Computed values

Compound; Space group; System; Theory; Calculated smallest direct gap [eV]; experiment
GaAlSb2; P3m1, No. 156; -; PBEsol; 0.169; -
w-BN; P6_3mc, No. 186; +2% [11-20] uniaxial strain; HSE06@PBE; 9.725; BN (hexagonal (layered), P63/mmc): smallest direct gap = 6.42 eV (film, 300 K, photocurrent excitation spectroscopy)